{"formula": "ScAu2AgGa2", "sg": "P-3m1", "case": "Hf substituting for Sc, 1 in 6", "xc": "DFT (PBEsol)", "DOS near E_F (about ±0.4 eV) [states/eV per atom]": 0.444}
{"formula": "Tb3Mn3Ga2Si", "sg": "P31m", "case": "Al substituting for Ga, 1 in 6", "xc": "DFT (PBEsol)", "DOS near E_F (about ±0.4 eV) [states/eV per atom]": 2.853, "spin polarization near the Fermi level [%]": -76.29, "M_tot per cell [μB]": 75.76, "max. atomic spin moment m_s [μB]": 5.926}
{"formula": "Nb₂AlC MAX phase", "sg": "P6₃/mmc", "case": "Mn_Al center, 1 in 8", "xc": "r2SCAN+rVV10", "DOS near E_F (about ±0.4 eV) [states/eV per atom]": 0.376, "spin polarization near the Fermi level [%]": 2.02, "M_tot per cell [μB]": 4.058, "max. atomic spin moment m_s [μB]": 4.150}
{"formula": "hexagonal Hf₃SnN₂", "sg": "P6₃/mmc", "xc": "HISS", "DOS near E_F (about ±0.4 eV) [states/eV per atom]": 0.221}
{"formula": "tetragonal AuGeP₂", "sg": "I4̄2d", "xc": "DFT (PBEsol)", "DOS near E_F (about ±0.4 eV) [states/eV per atom]": 0.424}
{"formula": "trigonal NbSn₄S₈Se₂", "sg": "P3̄m1", "xc": "rVV10", "DOS near E_F (about ±0.4 eV) [states/eV per atom]": 0.220}
{"formula": "tetragonal Ta₄FeP", "sg": "P4/mcc", "case": "V_Fe (q = 0) center, 24-atom cell", "xc": "r2SCAN+rVV10", "DOS near E_F (about ±0.4 eV) [states/eV per atom]": 0.766}
{"formula": "orthorhombic Sr₅Pd₂Sn", "sg": "Fmmm", "xc": "SG4", "DOS near E_F (about ±0.4 eV) [states/eV per atom]": 0.565}
{"formula": "hexagonal HfZrNb₂N₄", "sg": "P6̄m2", "case": "V_Hf (q = 0) center, 32-atom cell", "xc": "DFT (PBEsol)", "DOS near E_F (about ±0.4 eV) [states/eV per atom]": 0.303}
{"formula": "tetragonal Ti₄TaN₄", "sg": "I4/m", "case": "Hf_Ti center, 1 in 16", "xc": "r2SCAN meta-GGA", "DOS near E_F (about ±0.4 eV) [states/eV per atom]": 0.392}
{"formula": "rhombohedral Sc₄CoPd₂Zn", "sg": "R3̄m", "xc": "r2SCAN meta-GGA", "DOS near E_F (about ±0.4 eV) [states/eV per atom]": 0.600}
{"formula": "Heusler TaCo₂Al", "xc": "GAM", "DOS near E_F (about ±0.4 eV) [states/eV per atom]": 0.359, "spin polarization near the Fermi level [%]": 28.39, "max. atomic spin moment m_s [μB]": 1.122, "lab value": "ordered moment = 0.75 μB (for Co)"}
{"formula": "orthorhombic Nb₂MoVS₈", "sg": "Pmm2", "xc": "r2SCAN+D3(BJ)", "DOS near E_F (about ±0.4 eV) [states/eV per atom]": 0.353, "spin polarization near the Fermi level [%]": -18.07, "max. atomic spin moment m_s [μB]": 1.227}
{"formula": "rhombohedral Mg₂IrCu₃", "sg": "R3̄m", "case": "V_Cu (q = 0) center, 24-atom cell", "xc": "r2SCAN meta-GGA", "DOS near E_F (about ±0.4 eV) [states/eV per atom]": 0.426}
{"formula": "tetragonal Hf₈Ni₃Ge", "sg": "P422", "xc": "DFT (PBEsol)", "remark": "doubtful", "DOS near E_F (about ±0.4 eV) [states/eV per atom]": 1.132}
{"formula": "rhombohedral Sr₃MgY₃S₈", "sg": "R3̄m", "case": "V_Y (q = 0) center, 30-atom cell", "xc": "HSE12s", "DOS near E_F (about ±0.4 eV) [states/eV per atom]": 0.200}